Simulation summary

Crystal; Space group; Case; expt.; Method; Remark; Result
CsRb3H4; Pm-3m; -0.75% uniaxial strain along [110]; -; GGA-PBEsol; -; "theoretical density 2.988 g/cm³; mean nearest-neighbour distance 3.009 Å; min. Rb–1NN distance 3.009 Å; longest Rb–neighbour distance in the first coordination sphere 3.018 Å; strain averaged over the two transverse directions 0.174 %"
Mn2AlO4; Imma; -; -; GGA-PBE; without LO-TO splitting; maximum zone-center phonon frequency (no LO-TO splitting) 675 cm⁻¹
TaSnS4; P2/m; -; -; GGA-PBE; doubtful: it includes the strain energy of another functional's geometry; enthalpy of formation -0.67 eV atom⁻¹
Al6Te3Se2S; -; sheet; -; PBE+D3(BJ); -; effective mass of electrons 0.36 m_e
O6Pb2SnTi; P4/mmm; -; -; GGA-PBE; doubtful; effective mass of electrons 0.76 m_e
platinum monosilicide; Pnma; at 12 gigapascals; "PtSi (MnP type, Pnma) at ambient pressure: density 12.394 g/cm³ (X-ray density); PtSi (oP8, Pnma): a = 5.93 Å (on the paper's own axes)"; GGA-PBEsol; -; "unit-cell parameter a 5.486 Å; lattice constant b 3.538 Å; c-axis lattice parameter 5.822 Å; theoretical density 13.12 g/cm³; mean nearest-neighbour distance 2.405 Å; shortest Pt–X distance (X any atom) 2.405 Å"
GaPt7; Fm-3m; -; -; AM05; -; mean atomic volume 14.8 Å^3/atom
Al4GaP5; Imm2; uniaxial [010] strain of +1%, laterally clamped; -; LAK; doubtful; effective mass of electrons 0.37 m_e
IrCo3; Cmmm; -; -; GGA-PBEsol; -; longest Ir–neighbour distance in the first coordination sphere 2.562 Å
PdSeTe; P3m1; (11-20)-plane biaxial strain: +1%; -; rev-vdW-DF2; -; "electronic DOS in a window of about ±0.2 eV centered on the Fermi energy 0.486 states/eV per atom; strain energy per atom 1.239 meV/atom; average in-plane stress (tensile positive) 0.864 GPa"
6H-SiC; P63mc; started as P63mc (form 2); -; PET-OMAD-S (machine-learned potential); -; total energy with respect to the P63mc structure (form 1) -0.32 meV/atom
GeS8Si2Sn; P3; -; -; PBE0@PBE; -; calculated minimum direct band gap 2.804 eV
Ba2O6TiZr; P4/mmm; (100)-plane biaxial strain: +2%; -; GGA-PBE; -; effective mass of electrons 0.64 m_e
Cd2SiO4; I4/mmm; -; -; DFT-LDA; -; calculated minimum direct band gap 1.853 eV
monostrontium ruthenate; Imma; (001)-plane biaxial strain: +3%; unstrained SrRuO3 (Pnma): volume 12.08 Å³/atom (diffraction); GGA-PBEsol; -; mean atomic volume 12.3 Å^3/atom
titanium(IV) oxide-II; -; -; TiO2 (Pbcn): band gap 3.18 eV (powder, nanostructure, valence-loss EELS and UV-VIS diffuse reflectance); GW (G₀W₀@PBE); -; calculated VBM–CBM gap 4.07 eV
PtS2Se2Zr; Pm; -; -; r2SCAN+D3(BJ); doubtful; effective mass of electrons 0.51 m_e
phenacite-type trigermanium tetranitride; -; -; -; PBE+D3(BJ); -; calculated VBM–CBM gap 1.95 eV
Ge4TeSe3; R3m; +2.4% uniaxial strain along [0001]; -; GGA-PBEsol; -; uniaxial stress (tension positive) 0.988 GPa
cubic boron monoarsenide; F-43m; -; smallest direct gap 4.12 eV (zinc blende, 300 K, spectroscopic ellipsometry); GW (G₀W₀@PBE); -; calculated minimum direct band gap 4.103 eV
lanthanum aluminium oxide; Imma; (001)-plane biaxial strain: -3%; -; r2SCAN+rVV10; -; hole effective mass (harmonic mean over directions) 0.969 m_e
YMn2O4; C2/c; -; -; GGA-PBE; not the ground state; mean atomic volume 13.2 Å^3/atom
GeSSe; -; sheet; -; GGA-PBEsol; doubtful; WF 5.90 eV
zinc-blende ZnTe; -; (001)-plane biaxial strain: +2.4%; unstrained ZnTe (F-43m): volume 28.22 Å³/atom (diffraction); SevenNet-0 (machine-learned potential); -; mean atomic volume 30.0 Å^3/atom
InN5Sc2Y2; P1; ordered P1 structure with 53% unlike-atom pairs; -; GGA-PBEsol; -; enthalpy of formation -1.51 eV atom⁻¹
AlAsInP; R3m; +1.6% biaxial strain in (11-20), no Poisson relaxation; -; DFT-LDA; -; effective mass of electrons 0.07 m_e
AlBiLa2O6; P4/mmm; -; -; GGA-PBEsol; -; mean atomic volume 13.8 Å^3/atom
cobalt monoaluminide; P2_13; same cell size and shape as CoSi; -; PW91; -; electronic DOS in a window of about ±0.2 eV centered on the Fermi energy 0.683 states/eV per atom
AlGaP2; P-4m2; -; -; GFN1-xTB (tight binding); -; mean atomic volume 21.9 Å^3/atom
bismuth indate; R32; shear strain of +0.75% between the [1-100] and [11-20] directions; -; GGA-PBEsol; -; "mean nearest-neighbour distance 2.223 Å; min. Bi–1NN distance 2.291 Å; longest Bi–neighbour distance in the first coordination sphere 2.474 Å"
CuLiO2; R-3m; -; -; GGA-PBE; "not the ground state; doubtful: it includes the strain energy of another functional's geometry"; enthalpy of formation -1.03 eV atom⁻¹
ReS2Se2W; P-6m2; (0001)-plane biaxial strain: +2.25%; -; r2SCAN+D3(BJ); -; "electronic DOS in a window of about ±0.2 eV centered on the Fermi energy 0.619 states/eV per atom; strain energy per atom 9.061 meV/atom; average in-plane stress (tensile positive) 2.788 GPa"